Simulation summary

When Ca4N2HBr in R-3m is calculated with r²SCAN, the m$_e$* is 0.82 m0. When TaAu in P4/nmm (-2.4% uniaxial strain along [100]) is calculated with PET-OMAD-S (machine-learned potential) (remark: without LO-TO splitting), the highest optical phonon frequency at Γ is 177 1/cm. When TaRh2Zn in Pmmm is calculated with r²SCAN-L, the ΔE$_f$ is -0.54 eV atom⁻¹. We ran GGA-PBEsol on LaO$_9$Sc$_5$ in Cm (-1.6% uniaxial strain along [010]) and found that its calculated E$_g$^dir is 3.311 eV. We ran GGA-PBEsol on AlMnNiPt in F-43m (remark: doubtful: the cell is unstable against strain in DFT) and found that its elastic constant C$_{11}$ is 171.3 GPa, its elastic constant C$_{12}$ is 195.8 GPa and its elastic constant C$_{44}$ is 105.5 GPa. When Cu$_4$LaPt in P-6m2 is calculated with LDA (remark: doubtful: it includes the strain energy of another functional's geometry), the ΔE$_f$ is -0.32 eV atom⁻¹. When Al$_3$AsGa$_3$Sb$_5$ in P3m1 is calculated with DD-RSH-CAM, the calculated E$_g$^dir is 0.592 eV. When Al$_4$As$_3$P in R3m (+1% biaxial strain in the (0001) plane) is calculated with MS-PBEl, the V/N is 23.1 Å3/atom. When H$_6$K$_2$Pd in Fm-3m is calculated with GGA-PBEsol, the static ε$_r$ is 5.9. In experiments on Ta (Im-3m), the plasma energy is 7.2 eV (295 K, Drude fit). When Ta in Im-3m is calculated with GGA-PBEsol, the DOS within ~0.2 eV of E$_F$ is 1.330 states/eV per atom, the Fermi-surface average of v$_F$ is 6.051 10⁵ m/s, the Drude ħω_p (rms average over x, y and z) is 9.097 eV and the ρ$_{0λ}$ averaged over transport directions is 4.133 10⁻¹⁶ Ω m². When Ba$_4$CuPt$_2$Sb$_4$Zn in Imm2 is calculated with PET-OMat-S (machine-learned potential), the V/N is 30.7 Å3/atom. When RbScTe$_2$ in R-3m is calculated with WC, the m$_e$* is 0.64 m0. We ran BEEF-vdW on Ge$_2$NbTiY$_2$ in P-4m2 (on the lattice of Sc2TiNbGe2) and found that its DOS within ~0.2 eV of E$_F$ is 0.922 states/eV per atom and its maximum local spin moment is 0.003 μ_B. When Fr$_2$H$_6$Pd in Fm-3m is calculated with TASK, the m$_e$* is 1.29 m0. When MgHgTe2 in P3m1 (at 2 GPa) is calculated with PET-MAD-S 1.6 (machine-learned potential), the V/N is 33.1 Å3/atom. We ran GGA-PBEsol on BaGa$_4$O$_{10}$Pb$_3$ in P1 and found that its Debye temperature derived from elastic moduli is 267.8 K.